First-principles data

formula	symmetry	system	experimental value	method	remark	result
orthorhombic B4N3P	Amm2	substitutional Si on the P site, site fraction 1/8	-	HSE06	-	computed largest spacing between adjacent energy levels near the Fermi level 0.207 eV; computed energy gap between occupied and unoccupied states 0.000 eV
monoclinic CaLa2Ni4Ga2	C2/m	substitutional Mn on the Ni site (4-fold site), site fraction 1/12	-	HSE06	-	N(E) within ~0.4 eV of E_F 0.460 states/eV per atom; spin polarization around the Fermi energy -1.76 %; net magnetic moment of the simulation cell (spin only) 4.008 Bohr magnetons; maximum atom-resolved spin moment 4.275 Bohr magnetons
pyrite-type zinc peroxide	-	(110) face, 8.6 Å slab	-	mTASK	-	electron affinity χ 2.2 eV
W2IrPt	P4/mmm	-	-	PBEsol	-	N(E) within ~0.2 eV of E_F 0.572 states/eV per atom; average Fermi velocity 5.015 10⁵ m/s; G_VRH 188.9 GPa; aggregate Young's modulus Y (VRH) 479.0 GPa; stiffness matrix element C11 712.8 GPa; stiffness matrix element C12 90.82 GPa
monoclinic AuAlSeS	Cm	-	-	r2SCAN	doubtful	hole effective mass m_h* harmonically averaged over directions 0.587 m₀
PtNi3	R-3m	-	-	LDA	doubtful: it includes the strain energy of another functional's geometry	ΔE_f 0.1 eV atom⁻¹
yttrium orthoaluminate perovskite	-	-	longitudinal speed of sound = 8.127 km/s (isotropic value from measured K), transverse speed of sound = 4.57 km/s (perovskite structure, polycrystal)	PBEsol	-	G_VRH 118.3 GPa; aggregate Young's modulus Y (VRH) 297.1 GPa; VRH Poisson's ratio 0.256; polycrystalline longitudinal sound velocity 8.195 km/s; transverse elastic wave velocity in the polycrystal 4.692 km/s; elastic Debye temperature θ_D 717.2 K
orthorhombic AgCuNiSn	Ama2	(010) face, 13.4 Å slab	-	r2SCAN	-	work function Φ 4.4 eV